With r2SCAN+rVV10, we obtain for SnIrS3 in P21/m a volume of 20.1 Å³ per atom.
Calculations on Y4Mg3Al in R-3m with r²SCAN yield a volume of 26.4 Å³ per atom.
With r²SCAN, we obtain for Cu10Fe2Sb4S13 in I-42m a volume of 19.1 Å³ per atom.
With r2SCAN+rVV10, we obtain for NpSe4Cl6 in P-1 a volume of 29.1 Å³ per atom.
Calculations on Bi2AsS in R-3m with r2SCAN+rVV10 yield a volume of 25.8 Å³ per atom.
Calculations on Au2InAl3 in P-4m2 with r²SCAN yield a volume of 19.4 Å³ per atom.
With r²SCAN, we obtain for TmMn6Ga2Sn4 in P6/mmm a volume of 18.0 Å³ per atom.
With r2SCAN+U, we obtain for U3O8 in Cmmm a volume of 15.4 Å³ per atom. Measurements on U3O8 (C222) find a volume of 15.08 Å³/atom (diffraction).
With r²SCAN, we obtain for La2Rh3Ga5 in Ibam a volume of 18.9 Å³ per atom.
With r²SCAN, we obtain for CsCaP3O9 in Pnma a volume of 17.2 Å³ per atom. In experiments on it, the volume is 16.98 Å³/atom (293 K, diffraction).
Calculations on Ca2Rh2Sn in Immm with r²SCAN yield a volume of 22.0 Å³ per atom.
With r²SCAN, we obtain for In12GaBi3 in P4/mmm a volume of 27.4 Å³ per atom.